compound  space group  case  measured  method  remark  result
Al4CuRuW2  Pmm2, no. 25  neutral copper-on-tungsten antisite (CuW) (14-fold site), 32-atom supercell, referenced to the pure elements  -  HSE06  doubtful: it includes the strain energy of another functional's geometry  defect formation energy -0.5 eV
FeLa2O6Sc  P-1, no. 2  neutral lanthanum vacancy (VLa), 30-atom supercell  -  HSEsol  not the ground state  calculated gap between filled and empty levels 1.402 eV; net spin moment of the cell 12 μB; largest spin moment on one atom 3.432 μB
AlGe7Zr4  C2, no. 5  neutral aluminum-on-germanium antisite (AlGe) (site 2 of 5), 48-atom supercell  -  HSE06  -  density of states within about 0.4 eV of the Fermi level 0.187 states/eV per atom
α-O2Pb  -  (010) slab, 8.9 Å thick film  -  r2SCAN+rVV10  -  ionization energy 7.7 eV
AsCl6K2Tl  R3, no. 146  -  -  HSE06  -  calculated widest gap near the Fermi level 2.950 eV; calculated gap between filled and empty levels 2.950 eV
D023 Al3Zr  I4/mmm, no. 139  (100) slab, 10.0 Å thick film  -  LDA  -  density of states within about 0.2 eV of the Fermi level 0.418 states/eV per atom
GaIn3P2Sb2  P1, no. 1  arsenic-on-antimony substitution (AsSb) (site 2 of 2), 1/8 substitution  -  PBEsol  -  substitution energy -0.3 eV
CsRbSbTl  Imm2, no. 44  (010) slab, 12.4 Å thick film  -  r2SCAN+SOC  doubtful: it includes the strain energy of another functional's geometry  surface energy 0.2 J/m2
BiIn2IrO8  Cmmm, no. 65  -  -  PBEsol  not the ground state  calculated band gap 0.0 eV
LaMg2Pt2  I4/mmm, no. 139  (100) slab, 6.1 Å thick film  -  PBEsol  -  surface energy 1.2 J/m2
BaAgCuSb2  P4/nmm  -  -  r2SCAN+D3(BJ)  -  calculated band gap 0.0 eV
CdSSeZn  Pmn21, no. 31  (100) slab, 8.1 Å thick film  Cd0.5Zn0.5S0.5Se0.5 (wurtzite, P63mc): band gap 2.45 eV (film, 300 K, optical transmission)  HSE06  -  calculated smallest direct gap 2.912 eV
SrCoGe2  R-3m  neutral Co vacancy, 32-atom cell, from the pure elements  -  PET-OMat-S (machine-learned potential)  -  defect formation energy 0.8 eV
Ir3MgZr2  P4/mmm, no. 123  -  -  PBEsol  -  density of states within about 0.2 eV of the Fermi level 0.516 states/eV per atom; elastic constant C11 209.6 GPa; elastic constant C12 215.4 GPa; elastic constant C13 117.5 GPa; elastic constant C33 293.7 GPa; elastic constant C44 71.02 GPa
GeSe  Amm2, no. 38  -  -  rev-vdW-DF2  -  density of states within about 0.4 eV of the Fermi level 0.117 states/eV per atom
As2CaCu2Sr  P-3m1, no. 164  (11-20) slab, 8.3 Å thick film  -  HSE06  -  calculated smallest direct gap 1.108 eV
spinel Co2GeO4  -  neutral cobalt-on-germanium antisite (CoGe), 28-atom supercell  -  r2SCAN  doubtful: the run may have ended in a false, metastable or unconverged electronic or spin state  mean outward shift of the defect site's first shell of neighbours 0.122 Å; largest shift of a host atom 0.132 Å
As3GeInZn  Cm, no. 8  (010) slab, 8.2 Å thick film  -  r2SCAN+D3(BJ)-ATM  -  electron affinity 4.4 eV
RbScTe2  R-3m  (11-20) surface, 4.3 Å film  -  r2SCAN+D3(BJ)-ATM  -  electron affinity 2.9 eV
GaBr2  -  (001) film, about 10 Å thick  -  TASK  -  electron affinity 2.9 eV
MgPdSr  Pnma, no. 62  (100) slab, 11.3 Å thick film  -  r2SCAN+D3(BJ)-ATM  -  calculated band gap 0.0 eV
AlSeZr  P4/nmm, no. 129  -  -  r2SCAN  -  lattice constant a 4.479 Å; lattice constant c 6.189 Å; density 5.274 g/cm³; mean distance to the nearest neighbour 2.603 Å; mean distance from Se to its 9 nearest neighbours 2.969 Å
AuGa  P63/mmc, no. 194  -  AuGa (Pnma): volume 17.14 Å³/atom (diffraction)  PBEsol  -  volume 18 Å³/atom
Ba2GeSiSr2  P-4m2, no. 115  -  -  HSE06  -  calculated band gap 0.5 eV
Hf4Rh3Zn  I4/mmm, no. 139  (100) slab, 9.2 Å thick film  -  HSE06  -  calculated band gap 0.0 eV
BrCl2LiMg  P21/m, no. 11  -  -  PBEsol  -  bulk modulus 20 GPa
GeSSe7Sn3  P3m1, no. 156  tellurium-on-selenium substitution (TeSe) (site 7 of 7), 1/28 substitution  -  r2SCAN+D3(BJ)  -  substitution energy 0.7 eV
Ag7In3  C2/m, no. 12  (100) slab, 14.6 Å thick film  -  HISS  -  work function 4.2 eV
CdMgSSe  Pmn21, no. 31  (100) slab, 6.2 Å thick film  -  BLYP  -  electron affinity 3.5 eV
Ca3Se4Sn  P4/mmm, no. 123  (110) slab, 8.8 Å thick film  -  PBEsol  -  electron affinity 3.1 eV
MgCd3S4  P3m1  Be substituting for Mg, 1 in 4  -  mBEEF  doubtful: it includes the strain energy of another functional's geometry  substitution energy 1.8 eV
CInSc3  R-3m, no. 166  boron-on-carbon substitution (BC), 1/7 substitution  -  PBEsol  -  density of states within about 0.4 eV of the Fermi level 0.560 states/eV per atom